Calculated properties

With DD-RSH-CAM, we obtain for wurtzite GaN in P63mc a calculated width of the largest electronic gap close to E_F of 3.714 eV and a calculated gap between the highest occupied and lowest unoccupied levels of 3.714 eV. When it is measured, the band gap is 3.5 eV (wurtzite).

With hybrid DFT (HSE06), we obtain for Pb5STe4 in No. 12 a calculated width of the largest electronic gap close to E_F of 1.050 eV and a calculated gap between the highest occupied and lowest unoccupied levels of 1.050 eV.